PBE gives Ge3C (space group P2/m, #10) (-1.2% biaxial strain in the (001) plane) a volume of 18 Å³/atom.
PBE gives lead zirconium titanium oxide (Pb2ZrTiO6) (space group Pmm2, #25) (-0.75% biaxial strain in the (001) plane) a volume of 15 Å³/atom.
PBEsol gives tantalum niobium nitride (TaNbN2) (space group Pm, #6) (-2% uniaxial strain along [100]) a volume of 11 Å³/atom.
PBEsol gives molybdenum chromium silicide (MoCrSi2) (space group P21, #4) (-0.8% biaxial strain in the (001) plane) a lattice constant a of 4.664 Å, a lattice constant b of 4.684 Å, a lattice constant c of 4.733 Å, a density of 6.556 g/cm³, a mean distance to the nearest neighbour of 2.357 Å and a shortest distance from Si to its first shell of neighbours of 2.311 Å.
PBEsol predicts that LaTiNO2 (space group Pmma, #51) has a hole mass (harmonic mean over directions) of 0.421 m_e.
SCAN gives ZrLi (space group Pm-3m) a computed band gap of 0.0 eV.
rev-vdW-DF2 gives FeSbS2Te2 (space group P-6m2, #187) a volume of 22 Å³/atom.
PBEsol gives HfTaCN (space group P3m1, #156) (on the lattice of HfWCN) a density of states within about 0.2 eV of the Fermi level of 0.637 states/eV per atom and a mean Fermi velocity of 3.351 10⁵ m/s.
PBE gives yttrium scandium nitride (Y2Sc3N5) (space group R-3m, #166) (remark: doubtful: it includes the strain energy of another functional's geometry) a formation energy of -2.0 eV/atom.
MS2 gives Mn2SeTe (space group P4/mmm) (remark: not the ground state) a volume of 22 Å³/atom.
optB88-vdW predicts that CLYC (Cs2LiYCl6) has a mean electron effective mass of 1.45 m_e.
SevenNet-0 (machine-learned potential) gives CuAu-ordered GaAlN2 (space group P-4m2) a volume of 11 Å³/atom.
r2SCAN predicts that TiSiO4 (space group Pmma, #51) has a volume of 20 Å³/atom.
r²SCAN+rVV10 gives antifluorite Mg2Ge (space group Fm-3m, #225) (at 0.5 GPa) a computed smallest direct gap of 1.752 eV. In experiments on Mg2Ge (Fm-3m) at ambient pressure, the smallest direct gap is 1.64 eV.
PBE0@PBE predicts that a sheet of CdSeMoO6 has a computed band gap of 5.8 eV.
HSE06 predicts that hafnium zirconium vanadium oxide (Hf2ZrVO8) (space group Cmmm, #65) (-3.6% biaxial strain in the (001) plane) has a computed band gap of 2.8 eV.
r²SCAN+SOC predicts that indium gallium telluride (InGaTe2) (space group I222, #23) (+2% biaxial strain in the (010) plane, other dimensions held) has an energy relative to the unstrained cell of 4.473 meV/atom and a mean in-plane stress, positive in tension of 1.092 GPa.
LDA gives a 2D sheet of BiInSeTe2 a hole mass (harmonic mean over directions) of 0.229 m_e and a mean in-plane Young's modulus of the sheet of 40.99 N/m.
r2SCAN predicts that bcc Mo has a bulk modulus of 275 GPa. Measurements on Mo (Im-3m) find a bulk modulus of 273 GPa (bcc).
optB88-vdW gives PtNiGeSi (space group P21/m, #11) (on the lattice of PtPdGeSi) a computed band gap of 0.0 eV.
rigid-ion Morse (force field) predicts that BaSrTi2O6 (space group Imm2) (+3.6% biaxial strain in the (010) plane) (remark: doubtful) has an energy relative to the unstrained cell of 20.67 meV/atom and a mean in-plane stress, positive in tension of 7.052 GPa.
r2SCAN gives Bi4AsO4I (space group C2/m, #12) (+1.5% uniaxial strain along [001], other dimensions held) an energy relative to the unstrained cell of 1.323 meV/atom and a uniaxial stress, positive in tension of 1.346 GPa.
MACE-MPA-0 (machine-learned potential) gives MgFeO2 (space group Pmmm) (+0.5% biaxial strain in the (001) plane) (remark: doubtful) an energy relative to the unstrained cell of 0.238 meV/atom and a mean in-plane stress, positive in tension of 0.691 GPa.
PBEsol predicts that orthorhombic Ca2Si (space group Pnma, #62) (-1% uniaxial strain along [010]) has a lattice constant a of 7.493 Å, a lattice constant b of 4.742 Å, a lattice constant c of 8.972 Å, a density of 2.255 g/cm³, a mean distance to the nearest neighbour of 3.002 Å and a shortest distance from Ca to its first shell of neighbours of 2.951 Å. In the lab, Ca2Si (Pnma) shows a = 7.691, b = 4.817, c = 9.048 Å (powder, diffraction, on the paper's own axes). In the lab, unstrained Ca2Si (Pnma) shows a density of 2.12 g/cm³ (X-ray).
PBEsol gives TaW2 intermetallic (space group Fmmm, #69) a longest distance from W to its first shell of neighbours of 2.781 Å.
PBEsol predicts that LuGaPAs (space group Pmm2, #25) (remark: doubtful: the gap is so narrow that the bands may be crossed or inverted) has a computed band gap of 0.1 eV.
r²SCAN+D3(BJ) gives Al3B5N8 (space group Amm2) (at 4 GPa) a lattice constant a of 2.640 Å, a lattice constant b of 12.56 Å, a lattice constant c of 9.527 Å, a density of 2.597 g/cm³, a mean distance to the nearest neighbour of 1.504 Å and a shortest distance from B to its first shell of neighbours of 1.419 Å.
PBEsol predicts that NaH (space group Fm-3m) (-1% biaxial strain in the (001) plane) has a density of 1.468 g/cm³, a mean distance to the nearest neighbour of 2.373 Å, a shortest distance from H to its first shell of neighbours of 2.373 Å, a longest distance from H to its first shell of neighbours of 2.410 Å and a strain normal to the (001) plane of 0.531 %. In experiments on unstrained NaH (rock-salt, Fm-3m), the density is 1.396 g/cm³.
PBE+D3(BJ)-ATM gives magnesium zinc oxide (MgZnO2) (space group P-4m2, #115) a volume of 12 Å³/atom.
GFN1-xTB (tight binding) predicts that TaSi3C4 (space group P3m1, #156) (remark: without LO-TO splitting) has a highest zone-center phonon frequency of 807 cm-1.
PBEsol gives MnFe2Pd2Ni7 intermetallic (space group P4mm, #99) (+2% biaxial strain in the (001) plane, other dimensions held) a net magnetic moment of 1.2 μB/atom.
PBE+U gives AgV2F7 (space group C2/c) a lattice constant a of 19.86 Å, a lattice constant b of 5.179 Å, a lattice constant c of 5.585 Å and a β of the conventional cell of 94.90 °.